Calculated properties

We ran DFT (PBE) on monoclinic Li<sub>3</sub>SbNi<sub>2</sub>O<sub>6</sub> (No. 15) (+0.75% equibiaxial strain in (100)) and found that its volume is 10.0 Å³ per atom. Experiment gives unstrained Li3SbNi2O6 (C2/m) a volume of 9.40 Å³/atom (298 K, diffraction). When tetragonal KBiTi<sub>2</sub>O<sub>6</sub> (No. 123) is calculated with DFT (PBEsol), the formation energy is -2.47 eV per atom. We ran PET-OMat-S+D3(BJ) (machine-learned potential) on AsTaBr8 (P2/m) and found that its shear modulus (Hill average) is 9.29 GPa, its Young's modulus (Hill average) is 23.17 GPa and its Poisson's ratio (Hill average) is 0.247. When monoclinic W<sub>2</sub>MoCrC<sub>4</sub> (No. 8) is calculated with DFT (r2SCAN), the volume is 10.0 Å³ per atom. We ran mBJ on trigonal SnSi<sub>3</sub> (No. 143) (remark: doubtful) and found that its mean electron effective mass is 0.31 electron masses. When trigonal TiWN<sub>2</sub> (No. 156) is calculated with DFT (PBE) (remark: doubtful: it includes the strain energy of another functional's geometry), the formation energy is -0.72 eV per atom. We ran DFT (PBE) on trigonal NaBiTeSe (No. 156) (ordering with P3m1 symmetry, 50% of pairs unlike) and found that its formation energy is -0.48 eV per atom. When PrTiO3 (R-3c) (-2% biaxial strain in the (0001) plane) is calculated with DFT (PBE), the lattice constant a is 5.471 Å, the lattice constant c is 13.82 Å, the density is 6.582 g/cm³, the mean distance to the nearest neighbour is 2.071 Å, the shortest distance from Ti to its first shell of neighbours is 1.975 Å and the longest distance from Ti to its first shell of neighbours is 1.975 Å. When LaMnO3 (Pnma) (+1.6% biaxial strain in the (001) plane) is calculated with SevenNet-l3i5 (machine-learned potential), the volume is 13.0 Å³ per atom. In the lab, unstrained LaMnO3 (Pnma) shows a volume of 12.14 Å³/atom (diffraction). We ran DFT (LDA) on trigonal MgCdHgTe<sub>3</sub> (No. 156) and found that its elastic Debye temperature is 152.9 K. When a two-dimensional crystal of Ta<sub>2</sub>PdS<sub>6</sub> (isotropic in-plane strain of +0.8%) is calculated with DFT (r2SCAN), the density of states within about 0.2 eV of the Fermi level is 0.118 states/eV per atom. When MnFePt (P3m1) is calculated with SevenNet-0 (machine-learned potential) (remark: without LO-TO splitting), the highest zone-center phonon frequency is 395 cm⁻¹. When triclinic ZrTi<sub>3</sub>O<sub>8</sub> (No. 1) (+1% equibiaxial strain in (001)) is calculated with DFT (PBE), the lattice constant a is 3.920 Å, the lattice constant b is 5.735 Å, the lattice constant c is 7.657 Å, the density is 3.991 g/cm³, the mean distance to the nearest neighbour is 1.930 Å and the shortest distance from O to its first shell of neighbours is 1.856 Å. When cubic Mg<sub>4</sub>TiN<sub>4</sub> (No. 215) (at the lattice parameters of Mg<sub>4</sub>ZrN<sub>4</sub>) is calculated with DFT (PBE) (remark: without LO-TO splitting), the highest zone-center phonon frequency is 560 cm⁻¹. We ran DFT (PBEsol) on trigonal GaAl<sub>2</sub>Sb<sub>3</sub> (No. 156) (+2.4% equibiaxial strain in (10-10)) (remark: without LO-TO splitting) and found that its highest zone-center phonon frequency is 308 cm⁻¹. When trigonal In<sub>2</sub>GaAs<sub>3</sub> (No. 156) is calculated with hybrid DFT (HSE06), the computed band gap is 0.39 eV. We ran PET-OMAD-S+D3(BJ) (machine-learned potential) on Cs2LiInCl6 (R-3m) and found that its volume is 25.8 Å³ per atom. As measured, Cs2LiInCl6 (R-3m) has a volume of 28.02 Å³/atom (diffraction). When zincblende SiGe (No. 216) (+0.8% equibiaxial strain in (110)) is calculated with PBE0@PBE, the computed smallest direct gap is 2.947 eV. When NiAl2 (P-3m1) is calculated with DFT (r2SCAN), the lattice constant a is 2.770 Å, the lattice constant c is 6.055 Å, the density is 4.650 g/cm³, the mean distance to the nearest neighbour is 2.456 Å, the shortest distance from Al to its first shell of neighbours is 2.456 Å and the longest distance from Al to its first shell of neighbours is 2.456 Å. When orthorhombic TiWO<sub>5</sub> (No. 38) (uniaxial strain ε = -1.6% along [010]) is calculated with BLYP, the density of states within about 0.2 eV of the Fermi level is 0.097 states/eV per atom, the energy relative to the unstrained cell is 3.237 meV/atom and the uniaxial stress, positive in tension is -4.491 GPa. When hexagonal Ta<sub>2</sub>VN<sub>3</sub> (No. 174) (uniaxial [1-100] strain of +1.6%, laterally clamped) is calculated with PET-OMAD-S (machine-learned potential), the energy relative to the unstrained cell is 4.222 meV/atom and the uniaxial stress, positive in tension is 7.699 GPa. We ran DFT (PBE) on Sn5Ge4C (R3m) and found that its volume is 27.8 Å³ per atom. We ran DFT (LDA) on ZnGaAlSe4 (I-4) and found that its formation energy is -0.71 eV per atom. When In3AlAs4 (R3m) (+1.5% biaxial strain in the (0001) plane) is calculated with DFT (PBE), the energy relative to the unstrained cell is 4.282 meV/atom and the mean in-plane stress, positive in tension is 1.600 GPa.